YAB (YAl3(BO3)4) in R32 | PBE0 | elastic tensor component C$_{33}$: 273 GPa | elastic tensor component C$_{44}$: 74.5 GPa | elastic tensor component C$_{66}$: 102 GPa [expt.: C33 = 270.9 GPa (295 K, ultrasonic pulse-echo), C44 = 74.9 GPa (295 K, ultrasonic pulse-echo)]
CuAl$_2$O$_4$ spinel | BLYP | ΔH$_f$: -2.41 eV per atom [expt.: formation enthalpy = -1823 kJ/mol, or -2.6984 eV/atom (298 K)]